DFT results

crystal  space group  system  observed  method  remark  result
SrPd2Ge2  I4/mmm, tetragonal  As-on-Ge substitution, 1 of 10 replaced  -  r²SCAN  -  lattice constant a 4.404 Å; lattice constant c 10.27 Å; mean distance from the doped site to its 5 nearest neighbours 2.595 Å; change in volume per atom 0.040 %
Cs2SrV4O12  P4/mmm, tetragonal  -  a = 7.918, c = 5.578 Å (diffraction)  GGA-PBE  -  lattice constant a 8.019 Å; lattice constant c 5.672 Å
InAl2Sb2As  P3m1  Sn substituting for Sb (next to 4 Al), 1 in 8  -  GGA-PBEsol  -  lattice constant a 4.331 Å; lattice constant c 10.69 Å; mean distance from the doped site to its 4 nearest neighbours 2.656 Å; change in volume per atom 0.125 %
Hg2SiO4  Fddd  Ga substituting for Si, 1 in 4  -  PBE+D3(BJ)  -  lattice constant a 6.517 Å; lattice constant b 10.66 Å; lattice constant c 11.56 Å; mean distance from the doped site to its 4 nearest neighbours 1.866 Å; change in volume per atom -0.434 %
GeSi2  P3m1  -  -  GGA-PBEsol  -  lattice constant a 3.896 Å; lattice constant c 9.511 Å
NaLaScNbO6  C2/m, monoclinic  Ba-on-La substitution, 1 of 4 replaced  -  GGA-PBEsol  -  lattice constant a 7.925 Å; lattice constant b 8.016 Å; lattice constant c 8.020 Å; mean distance from the doped site to its 8 nearest neighbours 2.729 Å; change in volume per atom 1.132 %
Al4PAs2Sb  R3m  -  -  GGA-PBEsol  -  lattice constant a 4.064 Å; lattice constant c 39.90 Å
Li2BrCl  Imma, orthorhombic  -  -  GGA-PBEsol  -  lattice constant a 7.439 Å; lattice constant b 10.52 Å; lattice constant c 7.435 Å
niobium iron antimonide half-Heusler  -  -  a = 5.953 Å (polycrystal, X-ray diffraction)  GGA-PBE  -  lattice constant a 5.954 Å; density 8.514 g/cm³; mean distance to the nearest neighbour 2.578 Å; shortest distance between two atoms 2.578 Å
SiGe  P3m1, trigonal  S-on-Ge substitution (site 1 of 3), 1 of 12 replaced  -  GGA-PBEsol  -  lattice constant a 3.938 Å; lattice constant c 9.421 Å; mean distance from the doped site to its 4 nearest neighbours 2.415 Å; change in volume per atom -0.895 %
ZnNi3O4  R-3m, rhombohedral  -  -  GGA-PBEsol  -  lattice constant a 5.891 Å; lattice constant c 7.185 Å
Fe3Co2Ni  P4/mmm, tetragonal  -  -  GGA-PBE  -  lattice constant a 2.871 Å; lattice constant c 8.372 Å; density 8.281 g/cm³; mean distance to the nearest neighbour 2.457 Å; mean distance from Ni to its 14 nearest neighbours 2.627 Å
GaAl4As3Sb2  Cm  -  -  r²SCAN  -  lattice constant a 7.193 Å; lattice constant b 20.75 Å; lattice constant c 4.151 Å
alpha′-Ag3In  Pm-3m, cubic  -  a = 4.144 Å (diffraction)  GGA-PBE  -  lattice constant a 4.235 Å; density 9.582 g/cm³; mean distance to the nearest neighbour 2.995 Å; shortest distance between two atoms 2.995 Å
Nb2O5  P21/m  -  Nb2O5 (phase not stated): density = 4.6 g/cm³ (given as specific gravity)  PBE+D3(BJ)  -  lattice constant a 6.691 Å; lattice constant b 3.808 Å; lattice constant c 7.091 Å; density 4.885 g/cm³; mean distance to the nearest neighbour 1.843 Å; β of the conventional cell 90.15 °
MoWO6  P4mm, tetragonal  -  -  GGA-PBEsol  -  lattice constant a 5.304 Å; lattice constant c 3.964 Å
La2FeAlO6  R-3, rhombohedral  -  -  GGA-PBE  not the ground state  lattice constant a 5.537 Å; lattice constant c 13.37 Å; density 6.410 g/cm³; mean distance to the nearest neighbour 2.036 Å; shortest distance between two atoms 1.924 Å
RbKBrI  R3m, rhombohedral  S-on-Br substitution, 1 of 7 replaced  -  LDA  -  lattice constant a 4.776 Å; lattice constant c 23.20 Å; mean distance from the doped site to its 6 nearest neighbours 3.250 Å; change in volume per atom -0.586 %
MgZnO2  Pm  Cu substituting for Mg (site 3 of 3), 1 in 6  -  r²SCAN  -  lattice constant a 4.437 Å; lattice constant b 3.270 Å; lattice constant c 9.756 Å; mean distance from the doped site to its 4 nearest neighbours 1.985 Å; change in volume per atom -0.250 %
Y2Sc2InN5  I4/mmm, tetragonal  C-on-N substitution (next to 1 In, 4 Sc and 1 Y), 4% C doping  -  GGA-PBEsol  -  lattice constant a 3.331 Å; lattice constant c 23.19 Å; mean distance from the doped site to its 6 nearest neighbours 2.339 Å; change in volume per atom 0.375 %
Ta2TiC3  P-3m1, trigonal  -  -  GGA-PBE  -  lattice constant a 3.139 Å; lattice constant c 7.668 Å
AgAlSSe  Cc, monoclinic  -  -  GGA-PBE  -  lattice constant a 8.317 Å; lattice constant b 8.329 Å; lattice constant c 6.752 Å; β of the conventional cell 127.0 °
Zn4GeSiO8  P3m1, trigonal  F-on-O substitution (site 3 of 4), 1 of 16 replaced  -  GGA-PBEsol  -  lattice constant a 6.031 Å; lattice constant c 5.031 Å; mean distance from the doped site to its nearest neighbour 1.674 Å; change in volume per atom 3.439 %
TaNbP2  P1, triclinic  S-on-P substitution (site 3 of 4), 1 of 12 replaced  -  r²SCAN  -  lattice constant a 3.332 Å; lattice constant b 6.166 Å; lattice constant c 6.652 Å; mean distance from the doped site to its 6 nearest neighbours 2.535 Å; change in volume per atom -0.303 %